Simulation summary

Sr2MnO4 in I4/mmm / r2SCAN meta-GGA (remark: not the ground state; without LO-TO splitting) / maximum zone-center phonon frequency (no LO-TO splitting) 545 cm-1
Cd1 Cl2 Mn1 in C2/m / HISS / cell volume per atom 30.1 Å3/atom
Ga1 N3 Sc2 in Immm / DFT-LDA / formation energy from the elements -1.64 eV/atom
Cd2 S3 Se1 Zn2 in P1 / PET-OMAD-S+D3(BJ) (machine-learned potential) / incompressibility 66 GPa
Pb1 S4 Sr2 in P2$_{1}$/m / r2SCAN meta-GGA / volumetric mass density 4.320 g/cm³ / nearest-neighbor distance averaged over all atoms 2.622 Å / lattice parameter a 7.111 Å / b-axis lattice constant 7.013 Å / c-axis lattice parameter 8.250 Å / cell angle beta (conventional cell) 107.4 deg
Ge1 Sc2 Se6 Si1 in R3, (0001)-plane biaxial strain: -4.5% / r2SCAN meta-GGA / computed minimum direct band gap 1.439 eV
As2 In5 P1 Sb2 in C2/m, applied [001]–[010] shear of +6.75% / HSE06 hybrid DFT / density of states within about 0.2 eV of the Fermi energy 0.369 states/eV per atom / E$_{strain}$ 9.287 meV/atom / tangential stress 1.730 GPa
HfZr2SiC4 in P3m1, +1.5% biaxial strain in the (11-20) plane, other dimensions held / r2SCAN meta-GGA (remark: doubtful) / static ε$_{r}$ 19.1
Ba1 Mg1 O1 Po1 in P6$_{3}$mc, +3% biaxial strain parallel to (0001), zero out-of-plane strain / DFT (PBEsol) / E$_{strain}$ 14.57 meV/atom / average in-plane stress (σ$_{xx}$ + σ$_{yy}$)/2 (tensile > 0) 2.741 GPa
Cl6 Li1 Na2 Rh1 in R3 / r2SCAN meta-GGA (remark: without LO-TO splitting) / maximum zone-center phonon frequency (no LO-TO splitting) 323 cm-1
Se4 Te1 Zn5 in Imm2 / TASK / hole conductivity effective mass (directional harmonic mean) 0.436 mₑ
Rb2AuCuSe2 in C2/m, +1% uniaxial strain along [100] / r2SCAN meta-GGA / static ε$_{r}$ 7.4
TaZr2 in Cmmm, on the lattice of TaNb2 / r2SCAN+D3(BJ) / density of states within about 0.2 eV of the Fermi energy 1.409 states/eV per atom
In1 S2 Sc1 in R-3m / TM / hole conductivity effective mass (directional harmonic mean) 0.277 mₑ / total energy with respect to the R3m structure -4.27 meV/atom
Ca6 S6 Se2 Zr1 in Fm-3m / HISS+SOC / elastic stiffness constant C$_{44}$ 30.43 GPa / Poisson's ratio (Voigt–Reuss–Hill average) 0.223 / longitudinal sound speed in the polycrystalline material 5.759 km/s / polycrystalline transverse sound velocity 3.439 km/s / Debye temperature from elastic wave velocities 387.1 K
Fr4ZnAs2 in R-3m, on the lattice of Fr4ZnP2 / rVV10 (remark: without LO-TO splitting) / maximum zone-center phonon frequency (no LO-TO splitting) 314 cm-1
Ge1 Pt2 Si1 Ti2 in R3m / r2SCAN meta-GGA / m$_{e}$* 0.57 mₑ
chalcopyrite magnesium silicon arsenide / B1WC / computed minimum direct band gap 1.896 eV [lab value: band gap 1.83 eV]
Ag2 Cl6 Ti1 in R-3, constrained to the Ag$_{2}$ZrCl$_{6}$ lattice / DFT (PBEsol) / minimum optical phonon frequency ω$_{min}$ at the Γ point (imaginary modes negative) 34.54 cm-1 / average electronic part of the relative permittivity 5.567 / static refractive index n(0) averaged over directions 2.360
Mg2 Sc1 in Cmcm / r2SCAN+D3(BJ) / density of states within about 0.2 eV of the Fermi energy 0.663 states/eV per atom
C1 Cr3 N1 V1 in Imm2 / PBEsol+DMFT / largest persistent d-electron local moment in the paramagnet 0.427 μ_B / largest instantaneous d-shell magnetic moment 2.046 μ_B / ratio of the quasiparticle effective mass to the band mass 1.429
cobalt metaphosphate (CoP$_{2}$O$_{6}$) in P-31m, constrained to the CoAs$_{2}$O$_{6}$ lattice / r2SCAN+rVV10 / magnetic moment per atom 0.33 μ_B/atom
Ag3 In3 Se1 Te5 in Cm / PET-OMAD-S (machine-learned potential) / cell volume per atom 25.4 Å3/atom
F2 Lu2 Pb1 in R-3m / r2SCAN+rVV10 / cell volume per atom 19.4 Å3/atom